{"formula": "Sc2O2Se", "sg": "I4/mmm, No. 139", "xc": "RPBE", "theoretical smallest direct gap [eV]": 1.990}
{"formula": "monoclinic lithium metaborate", "xc": "HSE06 hybrid DFT", "theoretical smallest direct gap [eV]": 7.559, "experiment": "optical gap 7.56 eV (vacuum-UV transmission cutoff)"}
{"formula": "ZrHf2GeO8", "sg": "R3m, No. 160", "xc": "r2SCAN meta-GGA", "theoretical smallest direct gap [eV]": 2.807}
{"formula": "NaInOS", "sg": "Pmm2", "xc": "HSE06 hybrid DFT", "theoretical smallest direct gap [eV]": 1.427}
{"formula": "CdPbTe2", "sg": "P3m1, No. 156", "xc": "GGA-PBEsol", "theoretical smallest direct gap [eV]": 1.188}
{"formula": "MoSSe", "sg": "P6_3mc, No. 186", "xc": "GW (G0W0@PBE)", "remark": "doubtful", "theoretical smallest direct gap [eV]": 2.016}
{"formula": "Ga2Li2SiGe3O12", "sg": "P1, No. 1", "case": "on the lattice of Li2Al2SiGe3O12", "xc": "RPBE", "theoretical smallest direct gap [eV]": 3.548}
{"formula": "β-Ge3N4", "sg": "P63/m", "xc": "rSCAN", "theoretical smallest direct gap [eV]": 2.693}
{"formula": "CdCl2-type magnesium dichloride", "xc": "DFT-LDA", "theoretical smallest direct gap [eV]": 5.365, "experiment": "band gap 9.2 eV"}
{"formula": "zinc-blende cadmium(II) telluride", "xc": "r2SCAN meta-GGA", "theoretical smallest direct gap [eV]": 1.157, "experiment": "band gap 1.56 eV (bulk)"}
{"formula": "AlGaSc2O6", "sg": "P-6m2, No. 187", "xc": "GLLB-SC", "theoretical smallest direct gap [eV]": 6.115}
{"formula": "FeCrO3", "sg": "R3c, No. 161", "xc": "HSE06 hybrid DFT", "theoretical smallest direct gap [eV]": 3.180, "largest spin moment on one atom [μB]": 4.140, "experiment": "FeCrO3 (alloy, R-3c): band gap 1.67 eV (diffuse reflectance at room temperature)"}
{"formula": "ordered Zr0.5Hf0.5O2", "sg": "P2/c, No. 13", "xc": "AM05", "theoretical smallest direct gap [eV]": 4.161}
{"formula": "ordered MgI1.25Br0.75", "case": "2D sheet, +4.5% biaxial strain in its plane", "xc": "HSE06@PBE", "theoretical smallest direct gap [eV]": 4.707}
{"formula": "LiKH2O2", "sg": "Pm, No. 6", "xc": "GW (G0W0@PBE)", "theoretical smallest direct gap [eV]": 5.799}
{"formula": "ordered Cd0.25Zn0.75O", "sg": "Cm, No. 8", "case": "on the lattice of MgZn3O4", "xc": "GGA-PBE", "theoretical smallest direct gap [eV]": 0.408, "experiment": "Cd0.25Zn0.75O (alloy, P63mc): band gap 2.46 eV (film, near-band-edge luminescence)"}
{"formula": "silver tantalate", "sg": "R-3c, No. 167", "xc": "HSE06 hybrid DFT", "theoretical smallest direct gap [eV]": 3.292}
{"formula": "Hg3Cu6As4S12", "sg": "R3, No. 146", "case": "-2% uniaxial strain along [0001]", "xc": "HSEsol", "theoretical smallest direct gap [eV]": 1.307}
{"formula": "ScBN2", "sg": "P3m1, No. 156", "xc": "AM05", "theoretical smallest direct gap [eV]": 1.962}
{"formula": "Zn4S3Se", "sg": "P3m1", "case": "at 3 GPa", "xc": "HSE06@PBE", "theoretical smallest direct gap [eV]": 2.890}
{"formula": "Al2InAs2Sb", "sg": "Cm, No. 8", "case": "on the lattice of GaAl2As2Sb", "xc": "HSE06@PBE", "theoretical smallest direct gap [eV]": 1.669}
{"formula": "Ge4SSe2Te", "sg": "Pm, No. 6", "xc": "PBE0@PBE", "theoretical smallest direct gap [eV]": 1.737}
{"formula": "silver orthovanadate", "sg": "P-1, No. 2", "case": "+3% biaxial strain in the (001) plane", "xc": "HSE06 hybrid DFT", "theoretical smallest direct gap [eV]": 2.502}
{"formula": "MoWS2Te2", "case": "2D sheet", "xc": "r2SCAN meta-GGA", "theoretical smallest direct gap [eV]": 1.382}